Calculated properties

HSE06+D3(BJ) predicts that C4Cl4S3 [P-1] has a calculated Eg (direct) of 3.163 eV and a hole effective mass (harmonic mean over directions) of 3.864 m_e.

LDA gives C4H10Se [P2_1] (at 4 GPa) a calculated Eg (direct) of 3.628 eV.

When unstrained YVO4 (I41/amd) is measured, the band gap is 3.78 eV (optical absorption). HSE06 predicts that scheelite-type YVO4 (-4.5% uniaxial strain along [001]) has a calculated Eg (direct) of 4.462 eV, a strain energy of 13.90 meV/atom and an applied uniaxial stress (σ > 0 for tension) of -8.435 GPa.

rSCAN gives Cs4Au2BiP [Amm2] a calculated Eg (direct) of 1.244 eV.

HSEsol predicts that 2H-MoS2 (at 2 GPa) has a calculated Eg (direct) of 2.122 eV.

GLLB-SC gives titanite-type CaGe2O5 [C2/c] (at 4 GPa) a calculated Eg (direct) of 5.473 eV.

In experiments on Si (phase not stated), the smallest direct gap is 3.4 eV (4.2 K, at the Γ point). GW (G₀W₀@PBE) predicts that Si [C2/m] has a calculated Eg (direct) of 1.061 eV.

r2SCAN predicts that Ca4HfPtO8 [P2/m] (-1.5% biaxial strain in the (010) plane) has a calculated Eg (direct) of 1.652 eV.

HSE06 gives Cs2YScO4 [P-3m1] a calculated Eg (direct) of 4.403 eV, a polycrystalline shear modulus in the Voigt-Reuss-Hill approximation of 46.99 GPa, a Hill-averaged Young's modulus of 120.4 GPa, an elastic stiffness constant C11 of 198.9 GPa, an elastic stiffness constant C12 of 67.26 GPa and an elastic stiffness constant C13 of 31.93 GPa.

HSE06@PBE predicts that LiAlC [P6_3/mmc] has a calculated Eg (direct) of 3.074 eV.

CAM-B3LYP gives C3H3BrN2O3 [P2_1/m] (at 2 GPa) a calculated Eg (direct) of 7.043 eV.

HSE06+D3(BJ) gives C3H20N4O10 [Fmm2] (at 4 GPa) a calculated Eg (direct) of 7.183 eV.

DD-PBE0 predicts that C18H10O2 [P2_1/c] has a calculated Eg (direct) of 4.541 eV.

HSE06+D3 gives SnClI3 [P6_3mc] a calculated Eg (direct) of 2.687 eV.

r2SCAN predicts that Cd2Zn2S3Se [R3m] has a calculated Eg (direct) of 1.625 eV.

HSE06 gives Cu2InAlO4 [P2/m] (at 4.5 GPa) a calculated Eg (direct) of 2.790 eV.

mBEEF predicts that Bi2Ga2S3Te3 [R3m] has a calculated Eg (direct) of 0.467 eV.

B3LYP predicts that BiAs3Se6 [P21/m] (+1.5% biaxial strain in the (001) plane) has a calculated Eg (direct) of 1.703 eV.

EV93 gives Ca2GeO4 [P2_1/c] a calculated Eg (direct) of 4.376 eV.

HSE06+D3 predicts that POCl3 [Pmn2_1] (at 1.5 GPa) has a calculated Eg (direct) of 6.519 eV and an optical transition energy (median) of 11.98 eV.

TASK gives H-type La2Si2O7 (+1.6% uniaxial strain along [010], other dimensions held) a calculated Eg (direct) of 6.035 eV.

HSE03 gives Ca2Al2Te5 [P-3m1] (-0.8% biaxial strain in the (0001) plane) a calculated Eg (direct) of 0.953 eV.

r2SCAN predicts that Ag2SiS3 [P2_1/c] has a calculated Eg (direct) of 2.033 eV.

PBEsol predicts that α-SrSiO3 [C2/c] (-0.5% biaxial strain in the (010) plane) has a calculated Eg (direct) of 4.700 eV.